Calculated properties

Tl3YBr6 in #14 was studied in r²SCAN+rVV10, where its formation energy equals -1.4 eV/atom.

Y166 in #191 was studied in r²SCAN+rVV10, where its density equals 7.52 g/cm³, its energy above competing phases equals -1 meV/atom, its cohesive energy equals 3.76 eV/atom and its states at Fermi level equals 0.69 per eV per atom.

Within r²SCAN+U, AlCrO3 in P21/m is found to have a formation energy of -2.8 eV/atom.

ordered Rb0.5Li0.5F in #15 was studied in HSE06 hybrid DFT, where its calculated band gap equals 8.6 eV.

Cs3Cr2H3F6 in R3m was studied in r²SCAN+rVV10, where its volume equals 18 Å³/atom.

Within r2SCAN meta-GGA, Mn4Ni3Be3Si2 in P-6m2 is found to have a largest atomic moment of 3.67 μB, a magnetisation of 0.00 T, a size of the spin polarisation at Fermi level of 0.0 % and a lead of parallel spins over the best other order of -7 meV per magnetic atom.

Within r²SCAN+U, AgCoF3 in R-3 is found to have a density of 5.35 g/cm³ and an energy above competing phases of 32 meV/atom.

When PbWO4 (I41/a) is measured, the density is 8.24 g/cm³. Within r2SCAN meta-GGA, lead tungstate in #141 is found to have a density of 7.26 g/cm³ and a cohesive energy of 5.72 eV/atom.

Measurements on SbF3 (Ama2) find a volume of 16.76 Å³/atom (diffraction). Within r²SCAN+rVV10, antimony trifluoride in #12 is found to have a volume of 19 Å³/atom.

lead metasilicate in #33 was studied in DFT (PBE), where its net magnetic moment equals 0.0 μB/atom.

In experiments on KAlO2 (Pbca), the formation enthalpy is -1141 kJ/mol, or -2.956 eV/atom (298 K). Within r2SCAN meta-GGA, cubic potassium aluminate is found to have a formation energy of -2.7 eV/atom.

Experiment gives CaGeO3 (Pnma) a density of 5.17 g/cm³ (perovskite). calcium metagermanate perovskite in #62 was studied in DFT (PBE), where its density equals 4.95 g/cm³, its energy above competing phases equals 106 meV/atom and its cohesive energy equals 5.21 eV/atom.

Within r2SCAN meta-GGA, Cd3AsBr3 in #115 is found to have a volume of 31 Å³/atom.

Within r²SCAN+U, Fe3Cr3O8 in #166 is found to have a bipolar splitting of 0.08 eV.

Within r2SCAN meta-GGA, CeMgRu2B8 in #38 is found to have a formation energy of -0.4 eV/atom.

SrBC2I in #4 was studied in r2SCAN meta-GGA, where its calculated band gap equals 0.7 eV.

K4PdP2S8 in P-1 was studied in r²SCAN+rVV10, where its net magnetic moment equals 0.0 μB/atom.

Within r²SCAN+U, LuFe2O4 in #8 is found to have a formation energy of -2.4 eV/atom.

LiCaCl3 in #161 was studied in r²SCAN0, where its volume equals 23 Å³/atom.

CrCoGe in #194 was studied in DFT (PBE), where its formation energy equals -0.1 eV/atom.

Within r2SCAN meta-GGA, CrGe3O8 in #65 is found to have a calculated least direct gap of 0.67 eV.

Within r2SCAN meta-GGA, Ce3Si2 in P4/mbm (remark: the magnetic order is undecided) is found to have a largest atomic moment of 1.14 μB, a magnetisation of 0.00 T, a size of the spin polarisation at Fermi level of 0.0 % and a lead of parallel spins over the best other order of -1 meV per magnetic atom.

RbRu2O5F in #109 was studied in HSE06 hybrid DFT, where its formation energy equals -1.3 eV/atom.

ScPaF8 in P4/mcc was studied in r²SCAN+rVV10, where its formation energy equals -4.1 eV/atom.